{"formula": "monoclinic TlCr4VS8", "sg": "Cm, #8", "xc": "r²SCAN", "Neel temperature [K]": 179, "mean field temperature [K]": 339, "Curie Weiss temperature [K]": 38, "magnon bandwidth [meV]": 145, "fastest magnon speed [km/s]": 8.8, "slowest magnon speed [km/s]": 3.8}
{"formula": "Zr2TiRh5", "sg": "Pbam", "xc": "r²SCAN", "states at the Fermi level per eV per atom of its element (Zr 4d)": 0.31, "states at the Fermi level per eV per atom of its element (Ti 3d)": 0.40, "states at the Fermi level per eV per atom of its element (Rh 4d)": 0.38}
{"formula": "orthorhombic Fr2RbCoF6", "sg": "Immm, #71", "xc": "r²SCAN+U", "magnetic moment [μB per atom]": 0.0}
{"formula": "trigonal Cs3KAu2H6", "sg": "P-3m1, #164", "xc": "r²SCAN+rVV10", "energy above hull [meV/atom]": 51, "cohesive energy [eV/atom]": 2.34, "density [g/cm³]": 4.92, "formation energy with spin-orbit coupling [eV/atom]": -0.266}
{"formula": "monoclinic C10H8I2N2Zn", "sg": "C2/c, #15", "xc": "r²SCAN+rVV10", "volume [Å³ per atom]": 14, "expt.": "volume = 13.98 Å³/atom (100 K, diffraction)"}
{"formula": "CaFe2O4-type BaDy2O4", "xc": "r²SCAN shifted to the HSE06 gap", "refractive index at long wavelengths": 1.95, "electronic permittivity": 3.82, "refractive index at 589 nm": 1.99, "birefringence at long wavelengths": 0.025, "birefringence at 589 nm": 0.027, "Abbe number": 43}
{"formula": "tetragonal CuAgZnGa", "sg": "P4mm, #99", "xc": "r²SCAN", "interband ε2 (3 eV)": 6.2, "interband ε2 (5 eV)": 5.4}
{"formula": "tetragonal K2OsO2(OH)4", "sg": "I4/mmm, #139", "xc": "r²SCAN", "quadrupole coupling size (H) [MHz]": 0.315, "highest NQR line (H) [MHz]": 0.238}
{"formula": "monoclinic Zr2NiGa2", "sg": "C2/m, #12", "xc": "r²SCAN", "computed band gap [eV]": 0.0}
{"formula": "tetragonal FeRhPt6", "sg": "P4/mmm, #123", "xc": "r²SCAN", "remark": "metallic, and in good metals electrons carry most of the heat", "bulk over shear modulus": 2.75, "longitudinal sound speed [km/s]": 4.50, "transverse sound speed [km/s]": 2.23, "mean sound speed [km/s]": 2.50, "Debye temperature [K]": 303, "minimum lattice thermal conductivity [W/(m K)]": 0.82}
{"formula": "monoclinic BaHgBr6", "sg": "P2/m, #10", "xc": "r²SCAN+rVV10", "electron mass (along [10−1]) [m_e]": 0.26, "electron mass (along b) [m_e]": 1.7, "electron mass (along [101]) [m_e]": 4.8}
{"formula": "rhombohedral Rb3Sc2F9", "sg": "R-3c, #167", "xc": "HSE06", "computed least direct gap [eV]": 9.13, "computed band gap with spin-orbit coupling [eV]": 9.13}
{"formula": "monoclinic Am2O2Br", "sg": "C2/m, #12", "xc": "r²SCAN", "shear modulus [GPa]": 22.1, "Young's modulus [GPa]": 58.7, "Poisson ratio": 0.33, "density [g/cm³]": 9.46, "hydrostatic bulk modulus [GPa]": 56.3, "universal anisotropy index": 0.65}
{"formula": "tetragonal CoIr5Al4", "sg": "P4/mmm, #123", "xc": "r²SCAN", "volume [Å³ per atom]": 13}
{"formula": "trigonal AgPt2Te3", "sg": "P-3m1, #164", "xc": "r²SCAN", "colour CIELAB (L*)": 79, "colour CIELAB (a*)": -2, "colour CIELAB (b*)": 1, "colour CIELAB (C*)": 3}
{"formula": "rhombohedral YBi(BO3)2", "sg": "R-3, #148", "xc": "r²SCAN shifted to the HSE06 gap", "refractive index at 589 nm (across c)": 1.99, "refractive index at 589 nm (along c)": 1.92}
{"formula": "orthorhombic LaAc3N4", "sg": "Cmmm, #65", "xc": "r²SCAN", "interband ε2 (3 eV)": 2.8, "interband ε2 (5 eV)": 5.3}
{"formula": "trigonal Ca6N3Br2Cl", "sg": "P-3m1, #164", "xc": "r²SCAN", "hole mass (in the ab plane) [m_e]": 4.3, "hole mass (along c) [m_e]": 37}
{"formula": "tetragonal PrTeCl", "sg": "P4/nmm, #129", "xc": "r²SCAN+rVV10", "distance to the next valence band [eV]": 0.00}
{"formula": "PtTe5", "sg": "P2/m", "xc": "HSE06", "computed band gap [eV]": 0.0}
{"formula": "orthorhombic C14H16O2Pd", "sg": "C2221, #20", "xc": "r²SCAN+rVV10", "formation energy [eV per atom]": -0.1}
{"formula": "trigonal BaHf(AsO4)2", "sg": "P-3, #147", "xc": "r²SCAN", "electron effective mass [electron masses]": 0.50}
{"formula": "tetragonal ZnMnSnO4", "sg": "P4122, #91", "xc": "r²SCAN+U", "energy above hull [meV/atom]": 0.0, "density [g/cm³]": 5.93, "formation energy with spin-orbit coupling [eV/atom]": -1.903}
{"formula": "cubic PdBiAs", "sg": "P213, #198", "xc": "HSE06", "computed band gap with spin-orbit coupling [eV]": 0.00}